| Compound | Symmetry | Case | Theory | Remark | Result | lab value |
|---|---|---|---|---|---|---|
| HfTiO4 | Pc | (010) surface, 5.0 Å film | vdW-DF-cx | - | calculated band gap 3.3 eV | HfTiO4 (orthorhombic, Pbcn): optical gap = 3.42 eV (nanostructure, nanocrystalline sputtered film, allowed indirect transition, optical transmission) |
| CsO3Cl | R3m | - | GGA-PBE | doubtful | lattice constant c 8.889 Å | a = 6.424, c = 8.254 Å |
| In₃PAsSb | Imm2, no. 44 | (010) surface, film thickness 10.9 Å | GGA-PBEsol | - | mean distance to the nearest neighbour 2.619 Å; distance between the film's outermost nuclei 9.602 Å; shortest distance between two atoms 2.518 Å | - |
| delafossite PdCoO2 | R-3m | - | AM05 | doubtful | density of states within about 0.2 eV of the Fermi level 0.167 states/eV per atom | - |
| GaS (gallium monosulfide) | R3m, no. 160 | two-dimensional (2D) nanosheet, 3L | PBE+D3(BJ) | - | calculated band gap 1.9 eV | GaS (3-layer polytype, R3m): band gap = 2.53 eV (nanostructure, optical) |
| CrTaO4 | I41md | (110) surface, 7.0 Å film | r²SCAN | - | ionization energy 6.8 eV | - |
| Li₄GeO₄ (lithium orthogermanate) | Cmcm, no. 63 | neutral vacant Ge site, 36-atom supercell, referenced to the pure elements | r²SCAN | doubtful: it includes the strain energy of another functional's geometry | formation energy 12.4 eV | - |
| Al₂NP | R3m, no. 160 | neutral N self-interstitial, 28-atom supercell | GGA-PBEsol | doubtful: the moment doesn't fit the electron count, so bands are partly filled on this k-mesh | net spin moment of the cell 0.547 μB; largest spin moment on one atom 0.045 μB | - |
| 2H-copper indium oxide | P6₃/mmc, no. 194 | (11-20) surface, film thickness 6.6 Å | LDA | - | calculated smallest direct gap 0.297 eV | - |
| Cs₂AuCuO₂ | C2/m, no. 12 | (010) surface, film thickness 5.8 Å | PBEsol+U | doubtful: it includes the strain energy of another functional's geometry | surface energy 0.3 J/m2 | - |
| TaWMo₂Si₈ | Cmm2, no. 35 | - | GGA-PBEsol | - | density of states within about 0.4 eV of the Fermi level 0.237 states/eV per atom; shear modulus (Hill average) 166.2 GPa; Young's modulus (Hill average) 396.6 GPa; Poisson's ratio (Hill average) 0.193; longitudinal speed of sound in a polycrystal 7.408 km/s; transverse speed of sound in a polycrystal 4.570 km/s | - |
| zinc-blende boron nitride | - | (110) surface, film thickness 9.0 Å | GGA-PBE | - | mean distance to the nearest neighbour 1.526 Å; distance between the film's outermost nuclei 7.681 Å; shortest distance between two atoms 1.459 Å | - |